DFT results

At the DFT (PBE) level, ZrNiSi2 [Pmn21] (-1.6% biaxial strain in the (001) plane) shows a longest Si–neighbour distance in the first coordination sphere of 2.948 angstrom and a relative change in the (001) interplanar spacing of 1.592 %. According to PET-MAD-S 1.6 (machine-learned potential), β-tin germanium [I4₁/amd, No. 141] has a cell volume per atom of 19 Å³ per atom. In experiments on Ge (Fd-3m), the volume is 22.63 Å³/atom (298 K, diffraction). At the DFT (PBE) level, orthorhombic ordered Hf₀.₅Zr₀.₅S₂ [Pmmn, No. 59] shows a formation enthalpy of -1.3 eV per atom. According to DFT (PBE), hexagonal ordered W₀.₅Mo₀.₅Co₃ [P-6m2, No. 187] has a lattice constant a of 5.103 angstrom, a cell parameter along the c axis of 4.087 angstrom, a ρ of 11.41 g/cm^3 and an average nearest-neighbor distance of 2.496 angstrom. According to HSE06 hybrid DFT, ZrSnS4 [P2/m] has a calculated smallest direct gap of 1.299 eV. At the PBE+U level, orthorhombic LuEu₂Ge₃ [Fddd, No. 70] shows a cell volume per atom of 26 Å³ per atom. According to PBE+U, LiCr3Co2O8 [R3m] has a lattice constant a of 5.921 angstrom and a cell parameter along the c axis of 14.21 angstrom. According to SevenNet-0 (machine-learned potential), HfSn3O8 [Cmmm] (-0.5% biaxial strain in the (001) plane) has a strain energy per atom of 0.532 meV/atom and a mean in-plane stress σ∥ (positive = tensile) of -1.361 GPa. At the DFT-LDA level, orthorhombic Ti₄CN₃ [Cmmm, No. 65] shows a near-Fermi-level density of states (DOS, window half-width ≈ 0.2 eV) of 0.351 states/eV per atom. According to r2SCAN meta-GGA, hexagonal TiMoN₂ [P6₃/mmc, No. 194] (-2% (0001) biaxial strain) has a near-Fermi-level density of states (DOS, window half-width ≈ 0.2 eV) of 0.557 states/eV per atom. At the DFT (PBE) level, trigonal ordered Sc₀.₅Ga₀.₅N [P3m1, No. 156] shows an effective mass of electrons of 0.21 mₑ. At the vdW-DF2 level, rutile titanium(IV) oxide (-1.5% (110) biaxial strain) shows a calculated smallest direct gap of 1.715 eV. Measurements on unstrained TiO2 (rutile, P42/mnm) find a smallest direct gap of 3.2 eV. At the MACE-MPA-0 (machine-learned potential) level, rhombohedral Sn₂ZrTiO₆ [R3m, No. 160] shows a cell volume per atom of 14 Å³ per atom. According to r²SCAN+rVV10, tetragonal Sn₃CGe₂ [I-4m2, No. 119] ((001)-plane biaxial strain: +2.25%, cell clamped out of plane) has a near-Fermi-level density of states (DOS, window half-width ≈ 0.2 eV) of 0.152 states/eV per atom. At the DFT (PBE) level, BaYLi2O5 [P4/mmm] shows a ρ of 4.746 g/cm^3, an average nearest-neighbor distance of 2.075 angstrom, a lattice constant a of 3.773 angstrom, a cell parameter along the c axis of 7.869 angstrom and an average Li-site bond length (5 nearest neighbors) of 1.961 angstrom. At the DFT (PBE) level, antifluorite sodium monoxide (uniaxial [111] strain of +2.4%, laterally clamped) shows a calculated smallest direct gap of 1.779 eV. At the DFT (PBEsol) level, wurtzite indium monoantimonide shows a ρ of 5.673 g/cm^3, an average nearest-neighbor distance of 2.820 angstrom, a lattice constant a of 4.598 angstrom, a cell parameter along the c axis of 7.566 angstrom and an average Sb-site bond length (4 nearest neighbors) of 2.823 angstrom. In experiments on InSb (P63mc), a = 4.571, c = 7.522 Å (nanostructure, X-ray diffraction). In experiments on InSb (zinc blende, F-43m), the density is 5.789 g/cm³. According to PET-OMAD-S+D3(BJ) (machine-learned potential), hexagonal WSSe [P-6m2, No. 187] (P-6m2 site ordering, fraction of unlike pairs = 0%) has a cell volume per atom of 18 Å³ per atom. At the DFT (PBE) level, trigonal GaAlAsSb [P3m1, No. 156] (-1.6% uniaxial strain parallel to [0001]) shows a lowest optical phonon frequency at Γ (imaginary shown as negative) of 47.82 cm⁻¹. According to PET-OMat-S (machine-learned potential), Ge4Si [C2/m] (+1.6% biaxial strain in the (100) plane, other dimensions held) has a strain energy per atom of 5.503 meV/atom and a mean in-plane stress σ∥ (positive = tensile) of 2.309 GPa. At the RPBE+SOC level, rock-salt hafnium(III) nitride shows a bulk elastic modulus of 251 GPa. As measured, it has a bulk modulus of 306 GPa (rock salt, from single-crystal elastic constants). At the SevenNet-0 (machine-learned potential) level, orthorhombic HfSnGe₂O₈ [Cmmm, No. 65] shows a cell volume per atom of 11 Å³ per atom. According to DFT (PBEsol), rhombohedral Mg₂AsCl [R3m, No. 160] (+1.5% (0001) biaxial strain) has a lattice constant a of 4.432 angstrom, a cell parameter along the c axis of 18.42 angstrom, a ρ of 2.527 g/cm^3, an average nearest-neighbor distance of 2.547 angstrom, a minimum first-shell coordination distance d_min of Cl of 2.669 angstrom and a longest Cl–neighbour distance in the first coordination sphere of 2.702 angstrom. According to MACE-MPA-0+D3(BJ) (machine-learned potential), orthorhombic Mg₄Zn₃O₇ [Imm2, No. 44] has a VRH shear modulus G of 93.94 GPa, a Hill Young's modulus EH of 238.0 GPa, a Poisson's ratio (Hill) of 0.267, a longitudinal wave speed cL in a polycrystal of 7.686 km/s, a S-wave velocity of the polycrystalline material of 4.333 km/s and a Debye temperature from elastic wave velocities of 675.0 K. At the DFT (PBEsol) level, cubic LiGa [Fd-3m, No. 227] (remark: doubtful) shows a near-Fermi-level density of states (DOS, window half-width ≈ 0.2 eV) of 0.145 states/eV per atom. At the revPBE level, Tl2LiBiCl6 [P4/mmm] (remark: doubtful: it includes the strain energy of another functional's geometry) shows a formation enthalpy of -1.1 eV per atom. At the DFT (PBEsol) level, a 2D form of Li₄OI₂ (under an in-plane biaxial strain of +2.25%) shows an average nearest-neighbor distance of 2.214 angstrom, a height difference Δz between the highest and lowest atoms of 4.641 angstrom, a minimum first-shell coordination distance d_min of Li of 1.836 angstrom and a longest Li–neighbour distance in the first coordination sphere of 2.052 angstrom. At the HSE06@PBE level, orthorhombic ordered W₀.₂₅Mo₀.₇₅S₂ [Pmm2, No. 25] (-0.75% (010) biaxial strain) shows a calculated smallest direct gap of 1.944 eV. According to DFT (PBEsol), η-Zr₄Ru₂N (at 8 GPa) has a lattice constant a of 12.11 angstrom, a ρ of 8.701 g/cm^3, an average nearest-neighbor distance of 2.424 angstrom, a minimum first-shell coordination distance d_min of Ru of 2.646 angstrom, a longest Ru–neighbour distance in the first coordination sphere of 3.143 angstrom and a ΔV/V of -3.779 %. In experiments on Zr4Ru2N (eta (filled Ti2Ni type), Fd-3m) at ambient pressure, a = 12.3 Å. At the PET-OMat-S (machine-learned potential) level, cubic NiPtCu₆ [Fm-3m, No. 225] shows a bulk elastic modulus of 157 GPa. At the DFT (PBE) level, tetragonal Sr₂ZrRuO₆ [I4/m, No. 87] (+1.6% uniaxial strain parallel to [001]) shows a near-Fermi-level density of states (DOS, window half-width ≈ 0.2 eV) of 0.261 states/eV per atom, a spin polarisation near the Fermi level of -97.70 % and a maximum site-projected spin moment of 1.335 μB. According to DFT (PBEsol), monoclinic MnNiB₂P₂ [Pm, No. 6] (-2.4% (010) biaxial strain) has a near-Fermi-level density of states (DOS, window half-width ≈ 0.2 eV) of 0.452 states/eV per atom, a spin polarisation near the Fermi level of -2.43 %, a maximum site-projected spin moment of 1.411 μB, a strain energy per atom of 13.39 meV/atom and a mean in-plane stress σ∥ (positive = tensile) of -8.377 GPa.